Calculated properties

Compound  Symmetry  Case  experimental value  Functional  Remark  Result
orthorhombic ScAg2CoF7  Imma, No. 74  -  -  PBE+U  -  largest spin moment on one atom 2.790 μB
Sr2Pb2ZrSnTi2O12  I4mm  -3% biaxial strain in the (110) plane  -  PBEsol  -  strain normal to the (110) plane 2.161 %
Ga6AsN5  P31m  +1.6% biaxial strain in the (0001) plane  -  SevenNet-0 (machine-learned potential)  -  volume 14 Å³/atom
rhombohedral GaAlAsSb  R3m, No. 160  uniaxially strained by -2% along [0001]  -  PBEsol  -  mean transverse strain 0.426 %
hexagonal InGaS2  P-6m2, No. 187  under biaxial strain of +4.5% in the (0001) plane  -  r2SCAN+rVV10  -  lowest optical phonon at the zone centre (negative if imaginary) 28.58 cm⁻¹
BaMn2As2  I4/mmm  +2% biaxial strain in the (110) plane  unstrained BaMn2As2 (tetragonal ThCr2Si2-type, I4/mmm): ordered moment = 3.88 μB (for Mn, 10 K, neutron powder diffraction)  PBEsol  -  density of states within about 0.2 eV of the Fermi level 0.186 states/eV per atom; largest spin moment on one atom 3.150 μB; energy relative to the unstrained cell 5.435 meV/atom; mean in-plane stress, positive in tension 2.026 GPa
trigonal Ti3V3C4Si2  P3m1, No. 156  -  -  PBEsol  -  volume 11 Å³/atom
orthorhombic ZnPtO3  Cmcm, No. 63  at 4 GPa  -  revPBE  -  volume 11 Å³/atom
rhombohedral CuFeC2O6  R-3, No. 148  -  -  PET-OMat-S (machine-learned potential)  -  volume 10 Å³/atom
rhombohedral Hf2Zr3CN4  R-3m, No. 166  -  -  PBEsol  -  volume 12 Å³/atom
hexagonal VReS2Te2  P-6m2, No. 187  same cell size and shape as MoReS2Te2  -  rev-vdW-DF2  -  density of states within about 0.2 eV of the Fermi level 0.646 states/eV per atom; spin polarisation near the Fermi level -17.00 %; largest spin moment on one atom 0.773 μB
trigonal GdLaO3  P3m1, No. 156  -  -  WC  -  largest spin moment on one atom 6.886 μB
monoclinic KCuH2O2  C2, No. 5  at 10 GPa  -  r2SCAN  -  calculated band gap 2.8 eV
trigonal InGaPSb  P3m1, No. 156  under biaxial strain of -1% in the (0001) plane  -  PET-MAD-S 1.6 (machine-learned potential)  without LO-TO splitting  highest zone-center phonon 308 cm-1
rutile GeO2  P42/mnm  +2.25% biaxial strain in the (001) plane  unstrained GeO2 (rutile, P42/mnm): band gap = 4.68 eV (10 K, optical absorption)  PBE  -  calculated band gap 1.1 eV
α-quartz SiO2  P3221  -  band gap = 8.9 eV (α-quartz)  PBE0@PBE  -  calculated band gap 8.4 eV
rhombohedral Ni4GeSi3  R3, No. 146  -  -  LDA  -  density of states within about 0.2 eV of the Fermi level 0.332 states/eV per atom
trigonal MnPtS2  P-3m1, No. 164  -  -  PBE  not the ground state  formation energy -0.2 eV/atom
monoclinic TiWO5  C2, No. 5  -  -  PET-OMat-S+D3(BJ) (machine-learned potential)  without LO-TO splitting  highest zone-center phonon 912 cm-1
trigonal SiH  P-3m1, No. 164  (0001)-plane biaxial strain: -3%, cell clamped out of plane  -  r2SCAN+D3(BJ)  -  lowest optical phonon at the zone centre (negative if imaginary) 421.6 cm⁻¹
monoclinic Cd2ZnTe3  Cm, No. 8  -  -  PBE  -  lattice constant a 23.77 Å; lattice constant b 4.577 Å; lattice constant c 7.937 Å; density 5.490 g/cm³; mean distance to the nearest neighbour 2.756 Å; β of the conventional cell 109.4 °
rhombohedral Hf2Zr2C3N  R3m, No. 160  -  -  PBEsol  -  density of states within about 0.2 eV of the Fermi level 0.161 states/eV per atom
monoclinic InGaScAlO6  Cm, No. 8  under biaxial strain of +2.4% in the (001) plane  -  MACE-MPA-0 (machine-learned potential)  -  volume 13 Å³/atom
berlinite (aluminum phosphate)  -  -  -  r2SCAN  -  calculated smallest direct gap 6.409 eV